First-principles data

Crystal	Space group	System	Functional	Remark	Result	lab value
Ir-Al compound IrAl₂	P4/mmm, No. 123	uniaxial strain ∥ [110]: +1%	DFT-LDA	-	electronic density of states near the Fermi level (within about 0.2 eV) 0.313 states/eV per atom; average vF 8.641 10⁵ m/s	-
Ni₆GeSi₂	P6̄, No. 174	pressure: 9 GPa	GGA-PBEsol	-	electronic density of states near the Fermi level (within about 0.2 eV) 0.383 states/eV per atom	-
Nb₃Hf₂C₂N₃	Imm2, No. 44	-	WC	-	calculated band gap Eg 0.00 eV	-
AgNaCl₂ (silver sodium chloride)	R3̄m, No. 166	-	PET-OMat-S (machine-learned potential)	-	compression modulus 32 GPa	-
CdAu3	Pm-3m	-	MACE-MPA-0 (machine-learned potential)	-	volume 18.6 Å³/atom	CdAu3 (P4/mmm): volume 17.46 Å³/atom (diffraction)
NbSe₂ (niobium selenide)	-	isolated sheet, using the MoSe₂ cell parameters	revPBE	without LO-TO splitting	highest-frequency Γ mode without LO–TO splitting 308 cm-1	-
HfGe2Si3N8	C2	-3% biaxial strain in the (001) plane, other dimensions held	r²SCAN	-	average electron effective mass 0.51 m₀	-
Pt-Pd-Au compound PtPdAu₆	P4/mmm, No. 123	(001) in-plane biaxial strain of +2.4%, no out-of-plane cell relaxation	EAM (force field)	-	strain-induced change in total energy 19.47 meV/atom; average in-plane stress (tensile positive) 7.370 GPa	-
ordered AlP₀.₅Sb₀.₅	P4̄m2, No. 115	strained +3.6% in shear between [110] and [001]	PET-OMAD-S (machine-learned potential)	without LO-TO splitting	highest-frequency Γ mode without LO–TO splitting 386 cm-1	-
Ru-Co compound Ru₃Co	Pmm2, No. 25	-	GGA-PBEsol	-	electronic density of states near the Fermi level (within about 0.2 eV) 1.040 states/eV per atom; average vF 3.623 10⁵ m/s; DOS spin polarization near EF 2.88 %; maximum atom-resolved spin moment 0.450 μ_B	-
Hg₂GeSe₄	I4̄, No. 82	biaxially strained by +0.5% in the (100) plane	GGA-PBEsol	-	volume 26.2 Å³/atom	unstrained Hg2GeSe4 (I-4): volume 25.87 Å³/atom (150 K, diffraction)
BaCaMn2O6	P-6m2	-	DFT-LDA	-	maximum atom-resolved spin moment 2.545 μ_B	-
RuNbO₄ (ruthenium niobium oxide)	Cmmm, No. 65	strained +1.5% in shear between [100] and [010]	GGA-PBE	-	net spin moment 0.17 μB per atom	-
BN	-	isolated sheet, +3% in-plane biaxial strain	rev-vdW-DF2	-	softest optical mode frequency at q = 0 (negative if unstable) 808.6 cm-1	-
Cd2SSe	P3m1	-	PBE0@PBE	-	calculated minimum direct band gap 2.218 eV	-
In₂AlSb₃ (indium aluminum antimonide)	P3m1, No. 156	-	GGA-PBE	doubtful: it includes the strain energy of another functional's geometry	formation enthalpy -0.10 eV per atom	-
InGaScAlO₆	Cm, No. 8	pressure: 7.5 GPa	PET-MAD-S 1.6 (machine-learned potential)	-	volume 11.1 Å³/atom	-
CdSiSeTe2	-	sheet, +1% uniaxial strain in its plane, at right angles to a shortest lattice vector	MACE-MPA-0 (machine-learned potential)	-	strain-induced change in total energy -4.677 meV/atom; σ2D (uniaxial, tensile positive) -1.854 N/m	-
Nb2S3Te	-	sheet	r²SCAN	-	electronic density of states near the Fermi level (within about 0.2 eV) 0.780 states/eV per atom	-
Ga-I	-	uniaxial strain ∥ [010]: +1%	GGA-PBEsol	-	volume 19.5 Å³/atom	unstrained Ga (Cmce): volume 19.59 Å³/atom (diffraction)
Na₂PbO₂ (sodium lead oxide)	C2/c, No. 15	using the Ag₂PbO₂ cell parameters	GGA-PBE	-	average distance from each atom to its closest neighbor 2.134 Å; mean distance d_avg of the 2 nearest atoms from the Na site 2.127 Å	-
La₂RuAlO₆ (lanthanum ruthenium aluminum oxide)	I4/m, No. 87	-	revTPSS	-	net spin moment 0.10 μB per atom	-
Au-Ag-Al compound AuAgAl₄	Cccm, No. 66	using the AuCuAl₄ cell parameters	GGA-PBE	-	calculated band gap Eg 0.00 eV	-
ordered Hg₀.₅Zn₀.₅S₀.₅Te₀.₅	R3m, No. 160	uniaxial strain ∥ [112̄0]: +1.5%	GGA-PBEsol	-	calculated band gap Eg 0.00 eV	-
GeSiO4	Cmmm	+2% uniaxial strain along [010]	GGA-PBE	-	strain-induced change in total energy 4.447 meV/atom; uniaxial tensile stress (negative in compression) 7.805 GPa	-
LuYAl2O6	R32	at 3 GPa	GGA-PBE	-	hole effective mass mh* harmonically averaged over directions 0.916 m₀	-
B2 AuMg	Pm-3m	+3.6% uniaxial strain along [001]	GGA-PBEsol	-	electronic density of states near the Fermi level (within about 0.2 eV) 0.288 states/eV per atom; average vF 13.34 10⁵ m/s	-
ordered InGa₀.₅Al₀.₅O₃	P6̄m2, No. 187	-	GGA-PBE	-	volume 11.7 Å³/atom	-
Li-Au-Ag-Sn compound Li₂AuAgSn₂	P6̄m2, No. 187	-	RPBE+D3	-	formation enthalpy -0.26 eV per atom	-
SnSb2Se2Te2	-	sheet, +3.2% uniaxial strain along a shortest lattice vector	RPBE	doubtful	valence band maximum below the vacuum level 4.57 eV	-
ordered Zr₀.₆Ti₀.₄N	C2/m, No. 12	biaxially strained by -3% in the (100) plane	rev-vdW-DF2	-	calculated band gap Eg 0.00 eV	-
CdHgTe2	Cm	Cm order with 56% unlike pairs	r²SCAN	-	mass density 6.669 g/cm³; average distance from each atom to its closest neighbor 2.840 Å; lattice parameter along the a axis 15.39 Å; cell length b 4.647 Å; c-axis lattice parameter 13.12 Å; conventional unit cell angle β 115.2 deg	-